## EuO(OH) (R-3m)
DFT-PBE results
mean atomic volume: 14.0 Å^3/atom

## RbAuSe3 (C2/c)
r2SCAN+rVV10 results
mean atomic volume: 29.6 Å^3/atom

## LiBiTe2 (P3m1)
rev-vdW-DF2 results
mean atomic volume: 32.4 Å^3/atom

## CaPd2As2 (I4/mmm)
DFT (r2SCAN) results
mean atomic volume: 18.9 Å^3/atom

## V5C2H4 (I4/mmm)
DFT-PBE results
mean atomic volume: 8.0 Å^3/atom

## SrPd2Cd2 (I4/mmm)
r2SCAN+rVV10 results
mean atomic volume: 23.0 Å^3/atom

## LiEuCl3 (Cmcm)
r2SCAN+rVV10 results
mean atomic volume: 21.6 Å^3/atom

## Co(OH)2 (Fdd2)
DFT (r2SCAN) results
mean atomic volume: 9.4 Å^3/atom

## Ti5Mn7H3 (P3)
DFT (r2SCAN) results
mean atomic volume: 12.3 Å^3/atom

## SrNi (P63/mmc)
DFT (r2SCAN) results
mean atomic volume: 25.6 Å^3/atom

## LiBH4 (Cmc21)
DFT (r2SCAN) results
mean atomic volume: 8.5 Å^3/atom

## akimotoite (MgSiO3) (R-3)
DFT-PBE results
mean atomic volume: 9.1 Å^3/atom
experimental value: volume 8.75 Å³/atom (diffraction)

## LiSrNbO4 (I-4)
DFT-PBE results
mean atomic volume: 15.1 Å^3/atom

## PbBiO2Cl (P4/mmm)
r2SCAN+rVV10 results
mean atomic volume: 19.1 Å^3/atom
experimental value: PbBiO2Cl (Cmcm): volume 19.49 Å³/atom (diffraction)

## HgHfF6 (P42/m)
hybrid DFT (HSE06) results
mean atomic volume: 13.1 Å^3/atom

## LiAsO2 (P2/c)
DFT (r2SCAN) results
mean atomic volume: 13.2 Å^3/atom